Experiment gives YNiSb (F-43m) a volume of 20.96 Å³/atom (diffraction).
Task: estimate the r2SCAN result for YNiSb (space group F-43m).
Answer: mean atomic volume 21.1 A^3/atom

Q: What does r2SCAN give for MgCd2Se3 (space group Cmc21)?
A: The mean atomic volume is 28.0 A^3/atom.

Task: estimate the r²SCAN+rVV10 result for Ga3GdRu (space group Pm-3m).
Answer: mean atomic volume 17.4 A^3/atom

Task: estimate the r²SCAN+rVV10 result for GaPrTe2 (space group Cmcm).
Answer: mean atomic volume 32.1 A^3/atom

Task: estimate the r2SCAN result for Er2NiS (space group R-3m).
Answer: mean atomic volume 20.7 A^3/atom

Task: estimate the r2SCAN result for Er4HgS2 (space group Cmcm).
Answer: mean atomic volume 23.6 A^3/atom

Q: What does r²SCAN+rVV10 give for BaK2O2 (space group P-3m1)?
A: The mean atomic volume is 20.7 A^3/atom.

Q: What does r2SCAN give for Ca7Ge3N2 (space group Cmmm)?
A: The mean atomic volume is 22.2 A^3/atom.

Task: estimate the r²SCAN+rVV10 result for AsBiSe2Te (space group R3m).
Answer: mean atomic volume 27.8 A^3/atom

Task: estimate the r²SCAN+rVV10 result for Mg3SSe2 (space group Cc).
Answer: mean atomic volume 24.8 A^3/atom

Q: What does HSE06+D3 give for AgAlSSe (space group I212121)?
A: The mean atomic volume is 22.0 A^3/atom.

Experiment gives NbPSe (Immm) a volume of 17.15 Å³/atom (diffraction).
Task: estimate the PBEsol result for NbPSe (space group Immm).
Answer: mean atomic volume 17.0 A^3/atom

Q: What does r2SCAN give for MgTi3Ni4 (space group R-3m)?
A: The mean atomic volume is 13.5 A^3/atom.

Q: What does PBE0 give for Hf7SiO16 (space group P1)?
A: The mean atomic volume is 11.2 A^3/atom.

Q: What does r2SCAN give for Mo4N3 (space group Imm2)?
A: The mean atomic volume is 10.9 A^3/atom.

Q: What does PBEsol give for Dy2MgO6Ti (space group P21/c)?
A: The mean atomic volume is 11.1 A^3/atom.